| Formula | Symmetry | System | Theory | Remark | Result | experiment |
|---|---|---|---|---|---|---|
| HfTiN2 | P-6m2 | - | DFT-PBEsol | - | c13 130.4 GPa; c33 607.6 GPa; c44 109.1 GPa; νH 0.261; longitudinal wave velocity of the polycrystalline aggregate 6.966 km s⁻¹; speed of sound (shear waves, polycrystal) 3.962 km s⁻¹ | - |
| SnCuO2 | P4mm | sheet, 3 layers | PBE+U | doubtful | DOS near EF (about ±0.2 eV) 0.315 states/eV per atom | - |
| Ga2AlAs3 (gallium aluminum arsenide) | P3m1 | (11-20) slab, slab thickness = 10.2 Å | PBE+D3 | doubtful: it includes the strain energy of another functional's geometry | γ_surf 0.80 J/m^2 | - |
| MgS (magnesium sulfide) | P63mc | (10-10) slab, slab thickness = 3.5 Å | DFT (r2SCAN) | - | conduction band minimum below the vacuum level 3.37 eV | - |
| monoclinic ZrO2 | P21/c | (001) surface, 7.8 Å film | DFT-PBEsol | - | valence band maximum below the vacuum level 7.17 eV | - |
| KMgSb (potassium magnesium antimonide) | P63mc | (10-10) slab, slab thickness = 8.3 Å | DFT (r2SCAN) | - | valence band maximum below the vacuum level 2.65 eV | - |
| L10 AgAu | - | - | DFT-PBEsol | - | DOS near EF (about ±0.4 eV) 0.262 states/eV per atom; direction-averaged ωp 8.391 eV; free-carrier plasma energy in the ab plane 8.392 eV; Drude ħω_p (c-axis component) 8.390 eV; (ρλ)_avg over directions 9.335 10⁻¹⁶ Ω m²; ρλ perpendicular to the c-axis 9.123 10⁻¹⁶ Ω m² | Au0.5Ag0.5 (alloy, Fm-3m): plasma energy = 9.02 eV (film, Drude term of a Drude plus two-critical-point model) |
| HfO4Si | F-43m | neutral Si vacancy defect, 24-atom simulation cell | DFT-PBEsol | - | net μ_spin per cell 4 Bohr magnetons; largest on-site spin moment 1.030 Bohr magnetons | - |
| As2Ga6InSb5 | R3m | neutral Sb antisite on the As site (next to 1 Ga and 3 In), 42-atom simulation cell, with respect to the elemental phases | DFT (r2SCAN) | - | E_form 0.53 eV | - |
| Mg5ZnO6 (magnesium zinc oxide) | C2/m | (100) slab, slab thickness = 4.5 Å | PET-OMat-S+D3(BJ) (machine-learned potential) | - | γ_surf 2.69 J/m^2 | - |
| W2MoSi6 (tungsten molybdenum silicide) | C222 | - | DFT-PBE | - | average volume per atom 13.6 Å³ per atom | - |
| AgBiP2Se6 | R-3 | 2D slab, N = 3 layers | HSE06@PBE | doubtful | valence band maximum below the vacuum level 5.99 eV | - |
| KBiS2 (potassium bismuth sulfide) | P4/mmm | (110) slab, slab thickness = 14.8 Å | SevenNet-0 (machine-learned potential) | - | γ_surf -0.09 J/m^2 | - |
| δ′-NNb | - | - | r2SCAN+rVV10 | - | DOS near EF (about ±0.2 eV) 0.180 states/eV per atom; average vF 4.551 10⁵ m/s | - |
| GeN2OSi(100) slab | P21 | slab thickness = 9.5 Å | HSE06@PBE | - | calculated minimum direct band gap 4.730 eV | - |
| Ag | Fm-3m | Pd on a lattice site, substitution level 1/27 | PET-OMat-S (machine-learned potential) | - | substitutional energy -0.26 eV | - |
| NaNbO3 | R3c | - | HSE06@PBE | - | calculated E_gap 4.57 eV | NaNbO3 (Pbcm): band gap = 3.4 eV (photoconductivity) |
| Ca2ZnN2 (calcium zinc nitride) | I4/mmm | - | MACE-MPA-0 (machine-learned potential) | - | average volume per atom 16.3 Å³ per atom | volume = 16.26 Å³/atom (diffraction) |
| TaNb3N4 | P-6m2 | - | DFT-PBEsol | - | DOS near EF (about ±0.4 eV) 0.110 states/eV per atom | - |
| rock-salt KCl | Fm-3m | (001) surface, 12.4 Å film | SevenNet-l3i5 (machine-learned potential) | - | γ_surf 0.11 J/m^2 | surface energy = 0.11 J/m² (single crystal, (001) face, 298 K, in air, cleavage) |
| Sr2LaRuO6 (strontium lanthanum ruthenium oxide) | R-3 | - | DFT-PBEsol | not the ground state | unit cell dimension a 5.998 Å; unit-cell parameter c 13.97 Å | - |
| YPtCu4 intermetallic | F-43m | Ag dopant on a Cu site, substitution level 1/16 | DFT (LDA) | - | DOS near EF (about ±0.4 eV) 0.481 states/eV per atom | - |
| RuCuAl4 intermetallic | I422 | neutral C interstitial, 24-atom simulation cell, with respect to the elemental phases | DFT-PBEsol | - | E_form 0.73 eV | - |
| MnP-type GePt(100) slab | Pnma | slab thickness = 8.7 Å | DFT-PBE | - | average nearest-neighbor distance ⟨dNN⟩ 2.503 Å; slab thickness d between the centres of the outermost atoms 7.890 Å; shortest nearest-neighbor distance 2.470 Å | - |
| alpha-PbO2-type SnO2 | Pbcn | - | DFT-PBE | - | calculated minimum direct band gap 1.391 eV | SnO2 (Pbcn): band gap = 3.74 eV (film, optical transmission) |
| HfTi2N3 (hafnium titanium nitride) | I4/mmm | (110) slab, slab thickness = 6.5 Å | DFT (r2SCAN) | doubtful: it includes the strain energy of another functional's geometry | γ_surf 1.50 J/m^2 | - |
| ordered ZrGe0.5Si0.5O4 | I-4 | Ta dopant on a Zr site (site 1 of 2), substitution level 1/4 | DFT-PBE | - | net μ_spin per cell 1 Bohr magnetons; largest on-site spin moment 0.687 Bohr magnetons | - |
| NbP (niobium phosphide) | I41md | (110) slab, slab thickness = 7.1 Å | RPBE | doubtful: it includes the strain energy of another functional's geometry | γ_surf 2.04 J/m^2 | - |
| GeSiW | Cmmm | - | vdW-DF2 | doubtful: it includes the strain energy of another functional's geometry | E_f 0.39 eV/atom | - |
| ordered W0.5Mo0.5N | P3m1 | neutral N vacancy defect (site 2 of 4), 32-atom simulation cell | DFT-PBE | - | mean outward displacement of first-shell atoms from the defect site -0.020 Å; maximum host-atom displacement Δr_max 0.077 Å | - |
| rock salt SeY | - | - | DFT (LDA) | - | DOS near EF (about ±0.4 eV) 0.460 states/eV per atom | - |
| Ti3MoAl8 | Imm2 | neutral C interstitial, 24-atom cell, from the pure elements | DFT (r2SCAN) | - | E_form 0.07 eV | - |